First-principles data

Q: What does PBE+D3(BJ) give for GaAl2AsSb2 (space group Imm2) (remark: doubtful: it includes the strain energy of another functional's geometry)?
A: The formation energy is -0.16 eV/atom.

Task: estimate the SevenNet-0 (machine-learned potential) result for monoclinic aluminum niobate (space group C2/m).
Answer: formation energy -2.80 eV/atom

Task: estimate the MACE-MPA-0 (machine-learned potential) result for monoclinic Co3Ti2HfGe2Si (space group Pm).
Answer: formation energy -0.67 eV/atom

Task: estimate the MACE-MPA-0 (machine-learned potential) result for In4AsP2Sb (space group I-42m).
Answer: formation energy -0.18 eV/atom

Task: estimate the RPBE result for trigonal lithium hexafluorostannate (space group P-31m).
Answer: formation energy -2.69 eV/atom

Q: What does DFT (r2SCAN) give for Sn3Si5 (space group Cm)?
A: The formation energy is 0.23 eV/atom.

Q: What does DFT-PBE give for trigonal MoTiN2 (space group P-3m1) (remark: doubtful: it includes the strain energy of another functional's geometry)?
A: The formation energy is -1.03 eV/atom.

Q: What does DFT-PBE give for orthorhombic GaIn4P2As3 (space group Imm2)?
A: The formation energy is -0.25 eV/atom.

Task: estimate the DFT (LDA) result for monoclinic AlIn3N4 (space group Pm) (remark: doubtful: it includes the strain energy of another functional's geometry).
Answer: formation energy -0.68 eV/atom

Q: What does DFT-PBEsol give for InGaO3 (space group Cm)?
A: The formation energy is -1.73 eV/atom.

Q: What does WC give for monoclinic HZO (space group P21) (remark: doubtful: it includes the strain energy of another functional's geometry)?
A: The formation energy is -3.67 eV/atom.

Task: estimate the PBE+D3(BJ) result for monoclinic GeSiP2 (space group Cm).
Answer: formation energy -0.07 eV/atom

Task: estimate the PW91 result for AuCuSn8 (space group C222) (remark: doubtful: it includes the strain energy of another functional's geometry).
Answer: formation energy 0.05 eV/atom

Q: What does RPBE give for tetragonal MnLi4Na2Cl8 (space group I4/mmm) (remark: doubtful: it includes the strain energy of another functional's geometry)?
A: The formation energy is -1.62 eV/atom.

Task: estimate the r²SCAN+D4 result for cubic CdMg3O4 (space group Pm-3m) (remark: doubtful: it includes the strain energy of another functional's geometry).
Answer: formation energy -2.49 eV/atom

Experiment gives MgTe (P63mc) a formation enthalpy of -208 kJ/mol (powder, tabulated experimental enthalpy).
Q: What does DFT-PBE give for MgTe (space group F-43m)?
A: The formation energy is -0.88 eV/atom.